Simulation summary

Task: estimate the PBEsol+D3 result for rock-salt ZnO (space group Fm-3m, No. 225).
Answer: K0 205 GPa
When it is measured, the bulk modulus is 194 GPa (powder, 300 K, high-pressure X-ray diffraction).

Q: What does r2SCAN meta-GGA give for Bi2AlFeO6 (space group R3)?
A: The max. atomic spin moment ms is 4.096 μ_B.

Q: What does r2SCAN meta-GGA give for trigonal ZnSiCl6 (space group P-3, No. 147) (remark: doubtful)?
A: The harmonic mean of the directional hole effective masses is 3.654 m_0.

Task: estimate the mBJ result for monoclinic In2GaAlO6 (space group Cm, No. 8) ((100) plane strained biaxially by -2.4%).
Answer: calculated VBM–CBM gap 3.7 eV

Q: What does SCAN give for rhombohedral Cd3ZnSeTe3 (space group R3m, No. 160) (remark: doubtful: it includes the strain energy of another functional's geometry)?
A: The E_form is -0.5 eV per atom.

Q: What does DFT (PBEsol) give for tetragonal CaCo2Ge2 (space group I4/mmm, No. 139) (keeping the CaPd2Ge2 lattice)?
A: The bulk resistivity × MFP, directional mean is 13.37 10⁻¹⁶ Ω m², the in-plane ρ0 × λ (⊥ c) is 13.03 10⁻¹⁶ Ω m² and the out-of-plane (c-axis) ρλ product is 14.12 10⁻¹⁶ Ω m².

Task: estimate the SevenNet-l3i5 (machine-learned potential) result for monoclinic LaGaO3 (space group C2/m, No. 12).
Answer: E_form -2.6 eV per atom

Task: estimate the DFT (PBEsol) result for tetragonal MnFePt6 (space group P4/mmm, No. 123).
Answer: E_form -0.3 eV per atom

Q: What does DFT (PBE) give for trigonal HfSiC2 (space group P3m1, No. 156) ((11-20) plane strained biaxially by -0.5%)?
A: The electron band mass is 0.58 m_0.

Task: estimate the PET-OMAD-S (machine-learned potential) result for Zn2SeTe (space group R-3m).
Answer: shear modulus (VRH average) 26.51 GPa, polycrystalline Young's modulus (Hill) 69.86 GPa, elastic stiffness coefficient c11 95.75 GPa, elastic stiffness coefficient c12 41.98 GPa, elastic stiffness coefficient c13 51.83 GPa and elastic stiffness coefficient c33 92.77 GPa

Task: estimate the r2SCAN meta-GGA result for tetragonal Li2BaTa2O7 (space group I4/mmm, No. 139) (+0.75% uniaxial deformation along [110]).
Answer: calculated minimum direct band gap 3.020 eV

Q: What does DFT (PBE) give for wurtzite CdS (space group P63mc)?
A: The calculated VBM–CBM gap is 1.1 eV.
Experiment gives it a band gap of 2.58 eV (at 1.3 K).

Task: estimate the PBE+D3(BJ) result for trigonal W3MoS2Se6 (space group P3m1, No. 156) ((0001) plane strained biaxially by -1.6%).
Answer: out-of-plane strain ε⊥ for the (0001) orientation 0.604 %

Task: estimate the DFT (PBE) result for cubic WP (space group Fm-3m, No. 225).
Answer: E_form 0.4 eV per atom

Q: What does DFT-LDA give for rhombohedral AgNiAsCl (space group R3m, No. 160)?
A: The DOS within ~0.2 eV of EF is 0.619 states/eV per atom and the avg. Fermi velocity vF is 3.262 10⁵ m/s.

Q: What does SevenNet-0 (machine-learned potential) give for monoclinic Sr2ZrRuO6 (space group C2/m, No. 12)?
A: The lowest ω_opt(Γ) (< 0 if imaginary) is 55.47 1/cm.